Computed values

W2TiMoSe8 (space group Cm, no. 8); HSE06+D3(BJ); density of states within about 0.4 eV of the Fermi energy 0.180 states/eV per atom
PdAuSn (space group I4mm, no. 107), cadmium at the gold position, on 1 of 9 sublattice sites; PBEsol; density of states within about 0.4 eV of the Fermi energy 0.366 states/eV per atom
Ga4AlAsSb4 (space group R3m); HSE06; density of states within about 0.4 eV of the Fermi energy 0.030 states/eV per atom
YZr2Zn9 (space group C2/m), Ta substituting for Zr, 1 in 6; GAM; density of states within about 0.4 eV of the Fermi energy 0.642 states/eV per atom
Mn3CrAl4B4 (space group Cm, no. 8); r²SCAN; density of states within about 0.4 eV of the Fermi energy 0.464 states/eV per atom
Sr2ScZrO6 (space group C2/m), N substituting for O (3-fold site), 1 in 18; r²SCAN+D3(BJ); density of states within about 0.4 eV of the Fermi energy 0.639 states/eV per atom
BaPtBiO6 (space group P312, no. 149); HSE12s (remark: doubtful: the cells may differ in a second way, such as a distortion that only some of them made, so their differences needn't come from the stated change); density of states within about 0.4 eV of the Fermi energy 0.583 states/eV per atom
TaPd7 (space group C2/m, no. 12), gold at the palladium position (next to 8 Pd and 4 Ta), on 1 of 28 sublattice sites; PBEsol; density of states within about 0.4 eV of the Fermi energy 0.578 states/eV per atom
Sc2HfN2 (space group R-3m, no. 166); PBEsol; density of states within about 0.4 eV of the Fermi energy 0.543 states/eV per atom
Au4Ag (space group I4/m, no. 87), zinc at the silver position, dopant: Zn, 16.7%; PBEsol; density of states within about 0.4 eV of the Fermi energy 0.276 states/eV per atom
pyrochlore La2Ir2O7, nitrogen at the oxygen position (next to 4 La), on 1 of 28 sublattice sites; r²SCAN; density of states within about 0.4 eV of the Fermi energy 0.408 states/eV per atom
Zr3Ir2RhAl3 (space group P31m, no. 157); v2-sregTM; density of states within about 0.4 eV of the Fermi energy 0.577 states/eV per atom
Au3Ag2Bi3 (space group P63/mcm, no. 193); r²SCAN; density of states within about 0.4 eV of the Fermi energy 0.370 states/eV per atom
Mn5Ge3 (space group Im-3m, no. 229); TM; density of states within about 0.4 eV of the Fermi energy 0.730 states/eV per atom; spin polarisation in the vicinity of the Fermi level -54.47 %; largest on-site spin moment 1.932 μB; vs lab value: Mn5Ge3 (hexagonal D8_8 Mn5Si3-type, P63/mcm): ordered moment = 2.6 μB (for Mn, magnetometry)
Hf5PtZn4 (space group P4/mmm, no. 123), indium at the zinc position (next to 8 Hf, 1 Pt and 5 Zn), on 1 of 16 sublattice sites; r²SCAN; density of states within about 0.4 eV of the Fermi energy 0.543 states/eV per atom
CaNi4Sn6 (space group I-42m, no. 121); LDA; density of states within about 0.4 eV of the Fermi energy 0.538 states/eV per atom
ordered Sn0.25Si1.25Ge0.5C (space group Pm, no. 6), neutral silicon-site vacancy (site 3 of 5), 24 atoms/cell; vdW-DF-cx; density of states within about 0.4 eV of the Fermi energy 0.133 states/eV per atom
Al3B4N6As (space group R3m, no. 160), germanium at the boron position (site 1 of 4), dopant: Ge, 6.25%; PBEsol; density of states within about 0.4 eV of the Fermi energy 0.073 states/eV per atom
InCoF6 (space group R-3, no. 148), neutral native indium interstitial, 32 atoms/cell; OFR2 (remark: doubtful: the cells may differ in a second way, such as a distortion that only some of them made, so their differences needn't come from the stated change); density of states within about 0.4 eV of the Fermi energy 0.240 states/eV per atom
Y6As2SbBi3 (space group P-1); HISS; density of states within about 0.4 eV of the Fermi energy 0.088 states/eV per atom
YCo4Sn2Ge4 (space group I-42m, no. 121); PBEsol; density of states within about 0.4 eV of the Fermi energy 0.518 states/eV per atom
Cu2HgSnSe2Te2 (space group Fmm2, no. 42), neutral selenium-on-tellurium antisite defect, 32 atoms/cell; BEEF-vdW; density of states within about 0.4 eV of the Fermi energy 0.171 states/eV per atom
TiMo3Se8 (space group Pmm2, no. 25), antimony at the selenium position (site 3 of 4), on 1 of 16 sublattice sites; rMS-RPBEl; density of states within about 0.4 eV of the Fermi energy 0.511 states/eV per atom
Cu6NbWTe8 (space group P-4m2, no. 115), neutral copper-on-tellurium antisite defect (next to 3 Cu and 1 W), 32 atoms/cell; PBEsol; density of states within about 0.4 eV of the Fermi energy 0.275 states/eV per atom
Sr2RuCo3Ge4 (space group C222, no. 21), aluminum at the germanium position (next to 4 Co), on 1 of 12 sublattice sites; r²SCAN; density of states within about 0.4 eV of the Fermi energy 0.537 states/eV per atom
Ti8N4O (space group P-4m2), neutral N vacancy (site 1 of 3), 26-atom cell; HSE06; density of states within about 0.4 eV of the Fermi energy 0.465 states/eV per atom
LaPt2Zn2 (space group I4/mmm), Au substituting for Zn, 1 in 10; PBEsol; density of states within about 0.4 eV of the Fermi energy 0.441 states/eV per atom
Ti2NAs (space group P63/mmc, no. 194), neutral arsenic-site vacancy, 32 atoms/cell; LDA; density of states within about 0.4 eV of the Fermi energy 0.463 states/eV per atom
Sc4CuC2Sb (space group P-6m2), neutral Sc vacancy (site 2 of 2), 32-atom cell; r²SCAN+SOC; density of states within about 0.4 eV of the Fermi energy 0.352 states/eV per atom
SnPtS3Te (space group P3m1, no. 156), neutral tellurium-site vacancy, 24 atoms/cell; v2-sregTM; density of states within about 0.4 eV of the Fermi energy 0.308 states/eV per atom
BaPd3Ge (space group Imma, no. 74); r²SCAN; density of states within about 0.4 eV of the Fermi energy 0.397 states/eV per atom
TiSnPt2Se8 (space group C2/m, no. 12), neutral platinum-on-selenium antisite defect (site 3 of 4), 24 atoms/cell; LDA; density of states within about 0.4 eV of the Fermi energy 0.364 states/eV per atom